DFT results

## hexagonal MgB2
HSE06 results
volume: 9.5 Å^3/atom
measured: volume 9.68 Å³/atom (diffraction)

## cubic Cs2KMnF6
optB88-vdW results
volume: 18.4 Å^3/atom